{"compound": "C15 ZrFe2", "space_group": "Fd-3m", "method": "r²SCAN", "a-axis lattice constant [Å]": 7.099, "experimental value": "a = 7.074 Å (C15 Laves, polycrystal, X-ray diffraction)"}
{"compound": "Nb", "space_group": "Im-3m", "method": "HSE06", "a-axis lattice constant [Å]": 3.296, "experimental value": "a = 3.294 Å"}
{"compound": "hexagonal Na2O2", "space_group": "P-62m", "method": "revPBE", "a-axis lattice constant [Å]": 6.382, "c-axis lattice parameter [Å]": 4.598, "experimental value": "a = 6.22, c = 4.47 Å (diffraction)"}
{"compound": "FeB-type PtY", "method": "revPBE+D3", "a-axis lattice constant [Å]": 6.868, "cell parameter along the b axis [Å]": 4.494, "c-axis lattice parameter [Å]": 5.499}
{"compound": "VCl3", "space_group": "R-3", "method": "LDA", "a-axis lattice constant [Å]": 5.783, "c-axis lattice parameter [Å]": 16.763, "experimental value": "a = 6.01 Å (FeCl3 type, X-ray powder diffraction)"}
{"compound": "Al2FeO4 spinel", "method": "BEEF-vdW", "a-axis lattice constant [Å]": 8.233, "experimental value": "a = 8.119 Å (spinel)"}
{"compound": "mixed-valence perovskite AuCsI3", "method": "PBEsol", "a-axis lattice constant [Å]": 8.148, "c-axis lattice parameter [Å]": 11.921, "experimental value": "a = 8.285, c = 12.085 Å (tetragonal distorted perovskite, single crystal, 298 K, single-crystal X-ray diffraction)"}
{"compound": "orthorhombic BiPS4", "space_group": "Ibca", "method": "revPBE", "a-axis lattice constant [Å]": 11.741, "cell parameter along the b axis [Å]": 11.025, "c-axis lattice parameter [Å]": 20.909, "experimental value": "a = 10.601, b = 11.112, c = 19.661 Å (diffraction, on the paper's own axes)"}
{"compound": "ThSi2-type BaGe2", "method": "PBE+D3", "a-axis lattice constant [Å]": 4.742, "c-axis lattice parameter [Å]": 14.688, "experimental value": "a = 4.755, c = 14.73 Å (alpha-ThSi2 type, high-pressure phase, X-ray diffraction)"}
{"compound": "cubic Ag3PO4", "space_group": "P-43n", "method": "PBEsol", "a-axis lattice constant [Å]": 5.977, "experimental value": "a = 6.004 Å (cubic, X-ray diffraction)"}
{"compound": "fluorite TbO2", "system": "valence configuration includes 4f", "method": "RPBE", "a-axis lattice constant [Å]": 5.367, "experimental value": "a = 5.213 Å (fluorite, 298 K)"}
{"compound": "farringtonite Mg3P2O8", "method": "vdW-DF3-opt2", "a-axis lattice constant [Å]": 5.104, "cell parameter along the b axis [Å]": 8.242, "c-axis lattice parameter [Å]": 8.868, "beta [degrees]": 121.12, "experimental value": "a = 10.215, b = 4.739, c = 5.907 Å (chopinite (Mg-sarcopside), Mg3P2O8-II, 298 K, P21/a setting, powder XRD, on the paper's own axes)"}
{"compound": "orthorhombic Cs4GeP4Se12", "space_group": "Pca21", "method": "optB86b-vdW", "a-axis lattice constant [Å]": 14.240, "cell parameter along the b axis [Å]": 7.524, "c-axis lattice parameter [Å]": 24.599, "experimental value": "a = 14.327, b = 7.62, c = 24.63 Å (293 K, diffraction, on the paper's own axes)"}
{"compound": "A15 PbNb3", "method": "revPBE+D3", "a-axis lattice constant [Å]": 5.270, "experimental value": "a = 5.27 Å (Cr3Si type)"}
{"compound": "BaSm2ZnO5", "space_group": "Pnma", "method": "BLYP", "a-axis lattice constant [Å]": 12.808, "cell parameter along the b axis [Å]": 5.916, "c-axis lattice parameter [Å]": 7.382, "experimental value": "a = 12.575, b = 5.804, c = 7.198 Å (diffraction, on the paper's own axes)"}
{"compound": "face-centered cubic Pb", "method": "SCAN", "a-axis lattice constant [Å]": 4.969, "experimental value": "a = 4.94 Å (fcc, 293 K)"}
{"compound": "orthorhombic SrO2H2", "space_group": "Pnma", "method": "PBEsol", "a-axis lattice constant [Å]": 9.793, "cell parameter along the b axis [Å]": 3.883, "c-axis lattice parameter [Å]": 5.927}
{"compound": "δ-Y2S3", "method": "r²SCAN", "a-axis lattice constant [Å]": 10.199, "c-axis lattice parameter [Å]": 17.642}
{"compound": "orthorhombic RhLa", "space_group": "Cmcm", "method": "r²SCANh", "a-axis lattice constant [Å]": 3.977, "cell parameter along the b axis [Å]": 11.499, "c-axis lattice parameter [Å]": 4.125}
{"compound": "mullite-type Ga4Bi2O9", "method": "optB88-vdW", "a-axis lattice constant [Å]": 7.979, "cell parameter along the b axis [Å]": 8.418, "c-axis lattice parameter [Å]": 5.975, "experimental value": "a = 7.934, b = 8.301, c = 5.903 Å (diffraction, on the paper's own axes)"}
{"compound": "α-Mg2SiO4", "method": "LAK", "a-axis lattice constant [Å]": 10.183, "cell parameter along the b axis [Å]": 5.974, "c-axis lattice parameter [Å]": 4.750, "experimental value": "a = 10.198, b = 5.979, c = 4.749 Å (diffraction, on the paper's own axes)"}
{"compound": "alpha-V2O5", "method": "r²SCAN+D3", "a-axis lattice constant [Å]": 3.535, "cell parameter along the b axis [Å]": 11.539, "c-axis lattice parameter [Å]": 4.270, "experimental value": "a = 11.493, b = 3.562, c = 4.369 Å (powder X-ray diffraction, on the paper's own axes)"}
{"compound": "BaGa4Se7", "space_group": "Pc", "method": "PBE", "a-axis lattice constant [Å]": 7.763, "cell parameter along the b axis [Å]": 6.659, "c-axis lattice parameter [Å]": 15.067, "experimental value": "a = 7.625, b = 6.511, c = 14.702 Å (X-ray diffraction, on the paper's own axes)"}
{"compound": "Cr3Si", "space_group": "Pm-3n", "method": "RPBE", "a-axis lattice constant [Å]": 4.541, "experimental value": "a = 4.556 Å (A15)"}